Simulation summary

## NiEu2H6 in #139
r2SCAN meta-GGA results
magnetization: 1.79 T
P(EF): 82 %

## V3Tl2LiF12 in #166
r2SCAN+U results
magnetization: 0.26 T

## InIrHf in #189
r2SCAN meta-GGA results
magnetization: 0.015 T
P(EF): 40 %

## MoK3F6 in #225
r2SCAN+U results
magnetization: 0.19 T

## Cu2EuSiS4 in #121
r2SCAN meta-GGA results
magnetization: 0.53 T

## AmAt3 in R-3
r2SCAN+rVV10 results
magnetization: 0.38 T
P(EF): 100 %

## VCdO3 in #62
r2SCAN+U results
magnetization: 0.17 T
expt.: net moment = 0.2 μB/atom (roughly, at 2 K, by SQUID magnetometry, on a polycrystal)

## K2NpBr4Cl2 in C2/m
r2SCAN+U results
magnetization: 0.11 T

## Hf3Fe2Pd in P4/mmm
r2SCAN meta-GGA results
magnetization: 0.18 T
P(EF): 32 %

## Co4AmO8 in C2/m
r2SCAN+U results
magnetization: 0.40 T
P(EF): 90 %

## MnVO4 in Pc
r2SCAN+U results
magnetization: 0.77 T

## PuCuCaS3 in #63
r2SCAN meta-GGA results
magnetization: 0.45 T